Calculations on ordered Ge0.875Si0.125 (Cmm2) ((001) plane strained biaxially by +1%) with r²SCAN yield a largest Ge–ligand distance in the first coordination shell of 2.492 angstrom and a lattice strain Δd/d_0 of the (001) planes of -0.363 %.
Calculations on Sn3GeO8 (C2/m) with PBE+rVV10L yield a ΔE_f of -1.7 eV per atom.
With GGA-PBEsol, we obtain for Hf2ZrSiO8 (I-4m2) a theoretical direct gap E_g,dir of 4.144 eV.
Calculations on zinc-blende GaBi (F-43m) with PET-OMat-S (machine-learned potential) yield a V/N of 34 Å³ per atom.
With GGA-PBE, we obtain for Al3AsSb2 (P-4m2) (uniaxially strained by +2.25% along [001], zero transverse strain) a mean nearest-neighbour distance of 2.626 angstrom, a smallest first-neighbour distance of arsenic of 2.561 angstrom and a largest As–ligand distance in the first coordination shell of 2.562 angstrom.
Calculations on RuSi (Pnma) with GGA-PBE yield a density of electronic states g(E) within roughly 0.2 eV on either side of the Fermi level of 0.693 states/eV per atom and a relative energy vs. the P213 polymorph of 77.76 meV/atom.
Calculations on Ge2SiN4 (I-42d) (-3% strain applied along the [100] axis) with MACE-MPA-0+D3(BJ) (machine-learned potential) yield a strain energy per atom of 5.536 meV/atom and a σ (uniaxial, tension positive) of -5.186 GPa.
With SevenNet-0 (machine-learned potential), we obtain for BiSbTe3 (Cc) (at 1 GPa) (remark: doubtful: it relaxed to a cell whose proportions differ from the given one's by over 8%) a V/N of 34 Å³ per atom.
Calculations on 15R-SiC (shear strain of +1.5% between the [0001] and [11-20] directions) with GFN1-xTB (tight binding) (remark: doubtful) yield an average electron effective mass of 0.54 mₑ. As measured, unstrained SiC (15R, R3m) has an electron mass of 1 m_e.
With WC, we obtain for TiTaRu2 (P4/mmm) a theoretical band gap E_g of 0.0 eV.
With GGA-PBE, we obtain for CeSi (Pnma) (-3% strain applied along the [010] axis) a net spin moment of 0.4 Bohr magnetons per atom. Measurements on unstrained CeSi (orthorhombic FeB-type, Pnma) find a saturation moment per atom of 0.875 μB (single crystal).
Calculations on tetragonal ZrO2 with LDA (remark: doubtful) yield a m_h* (harmonic average over directions) of 1.159 mₑ.
With GGA-PBEsol, we obtain for TiNiSi2 (P4/mmm) (-0.75% biaxial strain in the (010) plane) a lowest Γ-point phonon frequency excluding acoustic modes (imaginary reported as negative) of 77.15 cm⁻¹.
Calculations on a nanosheet of W2MoS3Se3 with GGA-PBEsol (remark: doubtful) yield an electron affinity of 3.8 eV.
With MACE-MPA-0 (machine-learned potential), we obtain for IrNi3Ge2Si2 (Pm) a V/N of 14 Å³ per atom.
With r²SCAN, we obtain for 2H-ScCuO2 (P63/mmc) ((10-10) plane strained biaxially by +1.2%) a strain energy per atom of 3.838 meV/atom and a mean in-plane stress σ_∥ (positive = tensile) of 3.964 GPa.
With PET-MAD-S 1.6 (machine-learned potential), we obtain for ordered Ga0.5Al1.5O3 (R3) a V/N of 9 Å³ per atom.
Calculations on InAl5As6 (P3m1) with r²SCAN (remark: doubtful: it includes the strain energy of another functional's geometry) yield a ΔE_f of -0.6 eV per atom.
Calculations on Hf2SnGeO8 (Cmm2) with MACE-MPA-0 (machine-learned potential) yield a G_VRH of 97.13 GPa, a Young's modulus (Voigt–Reuss–Hill average) of 249.1 GPa, a ν_VRH of 0.282, a polycrystalline P-wave velocity of 6.379 km/s, a polycrystalline transverse sound velocity of 3.513 km/s and a θ_D from the mean sound velocity of 510.7 K.
With r2SCAN+rVV10, we obtain for Mo2CSi (R-3m) a V/N of 13 Å³ per atom.
With PBE+D3(BJ), we obtain for ordered In0.5Al0.5N (Pmn21) ((001) plane strained biaxially by -3%) an average electron effective mass of 0.19 mₑ.
With GGA-PBE, we obtain for 6H-BaTiO3 (-2% strain applied along the [1-100] axis) an avg. transverse strain ε_T of 0.486 %.
Calculations on Sc2InGaO6 (P-3m1) with GGA-PBE yield a m_h* (harmonic average over directions) of 0.665 mₑ.
With r²SCAN, we obtain for cubic La2O3 ((111) plane strained biaxially by +0.8%) a lowest Γ-point phonon frequency excluding acoustic modes (imaginary reported as negative) of 76.29 cm⁻¹, a relative permittivity ε_r (electronic contribution, averaged over directions) of 3.983, a zero-frequency electronic refractive index (directional average) of 1.996 and an extraordinary minus ordinary refractive index of 0.005. Experimentally, unstrained La2O3 (P-3m1) has an electronic permittivity of 4 (from refractive index squared) and a refractive index of 2.03 (at 589 nm).